Calculations on Ba3SrO4 [I4/mmm, No. 139] with r²SCAN yield a net spin moment of 0.00 μB/atom.
With r²SCAN, we obtain for KAgO [Cmcm, No. 63] an atomic volume of 24.6 Å³/atom. In the lab, KAgO (I-4m2) shows a volume of 22.34 Å³/atom (diffraction).
Calculations on La2CoCu3Si4 [P42/nnm] with r²SCAN yield a site magnetic moment (max.) of 1.43 μB, a Js of 0.00 T, an abs(P(EF)) of 0.0 % and an energy of the lowest non-ferromagnetic order relative to the ferromagnetic state of -11 meV per magnetic atom.
With r²SCAN, we obtain for KPdRhF6 [Pmmm, No. 47] a crystallographic density Dx of 4.27 g/cm^3, a formation energy ΔEcp relative to the most competing phases of 70 meV atom⁻¹ and a crystal binding energy relative to isolated atoms of 3.66 eV/atom.
With HSE06, we obtain for Cs2PtAs2 [Pnma, No. 62] a calculated min. direct gap of 1.93 eV.
With r²SCAN, we obtain for Fe7Pd5 [P4/mmm, No. 123] a net spin moment of 1.87 μB/atom.
With r2SCAN+rVV10, we obtain for BaMn(BO3)2 [R-3] an atomic volume of 11.6 Å³/atom.
With r²SCAN, we obtain for LiBa [Pm-3m, No. 221] a net spin moment of 0.00 μB/atom.
With r2SCAN+rVV10, we obtain for rhombohedral silver antimony telluride a crystallographic density Dx of 7.22 g/cm^3, a formation energy ΔEcp relative to the most competing phases of 9 meV atom⁻¹, a crystal binding energy relative to isolated atoms of 2.82 eV/atom and a density of states at the Fermi level of 0.25 per eV per atom. Measurements on AgSbTe2 (Fm-3m) find a density of 7.12 g/cm³ (composition may be Ag19Sb29Te52).
Calculations on Ba2YbSbO6 [Fm-3m] with r²SCAN yield a crystallographic density Dx of 7.51 g/cm^3.
Calculations on Mn6Co6BP5 [Pm] with r²SCAN yield an atomic volume of 11.0 Å³/atom.
Calculations on Mg5CdBi4 [P3m1, No. 156] with r²SCAN yield a calculated VBM–CBM gap of 0.00 eV.
With r2SCAN+U, we obtain for MnTiO4 [Pmn21, No. 31] a crystallographic density Dx of 4.68 g/cm^3.
Calculations on Hf3Ta2O11 [P-1] with r²SCAN yield a net spin moment of 0.00 μB/atom.
Calculations on CsRu(PO4)2 [C2/m, No. 12] with r²SCAN yield a formation energy ΔEcp relative to the most competing phases of -12 meV atom⁻¹.
Calculations on BaPbBr4 [Pmc21, No. 26] with r2SCAN+rVV10 yield a net spin moment of 0.00 μB/atom.
With r2SCAN+rVV10, we obtain for Rb2Ag2SiTe4 [Ibam] a crystallographic density Dx of 5.23 g/cm^3, a formation energy ΔEcp relative to the most competing phases of 1 meV atom⁻¹ and a crystal binding energy relative to isolated atoms of 3.11 eV/atom.
Calculations on Mg3Fe3Ti2O12 [P1, No. 1] with r²SCAN yield a formation enthalpy of -2.52 eV/atom.
With HSE06, we obtain for Cs3AuC4 [I-4m2] a net spin moment of 0.00 μB/atom.
With r²SCAN, we obtain for LiNbO2 (lithium niobite) [P63/mmc, No. 194] (NSP calculation) a crystallographic density Dx of 5.75 g/cm^3 and a crystal binding energy relative to isolated atoms of 6.03 eV/atom.
With r²SCAN, we obtain for Sc3Ru2Si3 [Cmcm, No. 63] a net spin moment of 0.00 μB/atom.
With r²SCAN, we obtain for KBa2GdO4 [I-42m, No. 121] a formation enthalpy of -2.54 eV/atom.
Calculations on O3-cobalt dioxide with r2SCAN linear response yield a magnon bandwidth from linear-response theory of 109 meV and a Curie-Weiss temperature from linear response of -116 K.
With r²SCAN, we obtain for LiMn3Pt2Sn3 [Imm2, No. 44] a net spin moment of 1.31 μB/atom.